Simulation summary

Calculations on ordered EuZn<sub>2</sub>Si<sub>1.5</sub>Ge<sub>0.5</sub> [Amm2] with HSE06 yield a calculated band gap of 0.00 eV.

Measurements on In0.5Ga0.5P (phase not stated) find a band gap of 1.86 eV (lattice-matched to GaAs; varies with ordering). Calculations on ordered In<sub>0.5</sub>Ga<sub>0.5</sub>P [P3m1] (1:1 superlattice) with OFR2 yield a calculated band gap of 0.78 eV.

Calculations on a sheet of CrSCl (bilayer, parallel stacking, Cl over Cl) with LAK yield a calculated band gap of 1.56 eV.

With HSE06, we obtain for Na<sub>2</sub>SrSeS [P-3m1] (2:2 superlattice) a calculated band gap of 3.40 eV.

Calculations on AlSe [I4/mmm] with WC yield a calculated band gap of 0.22 eV.

With HSE06, we obtain for TiGeO4 [P21] (4 + 4 superlattice) a calculated band gap of 5.55 eV.

Calculations on NbVRu<sub>3</sub>Ge<sub>2</sub> [R3m] (1:1 superlattice) with HSE06 yield a calculated band gap of 0.69 eV.

With HSE06, we obtain for Sr2H2O2ClBr [P3m1] a calculated band gap of 5.83 eV.

As measured, RuO2 (P42/mnm) has a band gap of 0 eV (a metal, no gap). Calculations on RuO2 [P42/mnm] with WC yield a calculated band gap of 0.00 eV.

Calculations on rock-salt ZrC [Fm-3m] with mBEEF yield a calculated band gap of 0.00 eV.

Calculations on ordered PtGeTe<sub>0.5</sub>Se<sub>0.5</sub> [P2<sub>1</sub>] (2:2 superlattice) with HSE06 yield a calculated band gap of 0.56 eV.

Calculations on TaNbCo [P4/mbm] (1:1 superlattice) with HSE06 yield a calculated band gap of 0.00 eV.

Calculations on ZnHgAs2P2 [R3m] (1 + 1 superlattice) with GGA-PBEsol yield a calculated band gap of 0.00 eV.

Calculations on ordered InAl<sub>0.5</sub>Ga<sub>0.5</sub>Se<sub>3</sub> [R3m] (1:1 superlattice) with M06 yield a calculated band gap of 2.05 eV.

With N12-SX, we obtain for HfZr<sub>3</sub>Ti<sub>3</sub>In [P-6m2] (1:1 superlattice) a calculated band gap of 0.00 eV.

With LDA, we obtain for ordered Ta<sub>0.5</sub>Nb<sub>0.5</sub>S<sub>2</sub> [R3m] (1:1 superlattice) a calculated band gap of 0.00 eV.